DFT results

Nb4O5 (space group P42/nmc, tetragonal)
functional: r2SCAN
V/N: 11.9 Å3/atom
experiment: volume = 11.83 Å³/atom (diffraction)

BiTlLi2 (space group R-3m, rhombohedral)
functional: r2SCAN+rVV10
modulus of rigidity (G): 22 GPa
elastic modulus: 53 GPa

BiGeSe4 (space group C2/c, monoclinic)
functional: r2SCAN+rVV10
V/N: 30.4 Å3/atom

GdNiO2 (space group C2/m)
functional: HSE06
maximum local magnetic moment: 6.88 μ_B
μ_0M_s: 0.00 T
E(lowest non-FM order) − E(FM): -6 meV per magnetic atom

Cs8TeSe3 (space group I4/mmm, tetragonal)
functional: r2SCAN
V/N: 52.5 Å3/atom

NiBi2SiS6 (space group P21/c, monoclinic)
functional: r2SCAN+rVV10
enthalpy of formation: -0.48 eV/atom

K5Ag6TbCu2F32 (space group P2), (110) surface
functional: r2SCAN
remark: may be polar
E_surf: 0.29 J m⁻²

Rh8Mn7P (space group Pm-3m, cubic)
functional: r2SCAN+rVV10
density ρ: 9.43 g/cm³
E_compound − E_competing phases: -1 meV per atom
cohesive energy of the solid: 5.12 eV/atom
density of states at the Fermi level: 0.57 per eV per atom

FeNaO2 (space group P3121, trigonal)
functional: HSE06
computed smallest direct gap: 4.64 eV
density ρ: 3.43 g/cm³
E_compound − E_competing phases: 52 meV per atom
experiment: FeNaO2 (phase not stated): density = 4.05 g/cm³

Sn3MgAs2Br2 (space group R-3m, rhombohedral)
functional: r2SCAN+rVV10
net spin moment: 0.00 μB/atom

ZnMgLi2P2 (space group P-4m2, tetragonal)
functional: LAK
net spin moment: 0.00 μB/atom

InNiPt2 (space group I4/mmm, tetragonal)
functional: r2SCAN
computed bandgap: 0.00 eV

FeTh (space group P21/m, monoclinic)
functional: PBEsol
bulk elastic modulus: 90 GPa

AlSiTe3 (space group P-31m, trigonal)
functional: r2SCAN
enthalpy of formation: -0.34 eV/atom

KNiC13NF4 (space group P1)
functional: r2SCAN+rVV10
V/N: 13.3 Å3/atom

ScSiBi4 (space group P21/m, monoclinic)
functional: r2SCAN+rVV10
enthalpy of formation: -0.12 eV/atom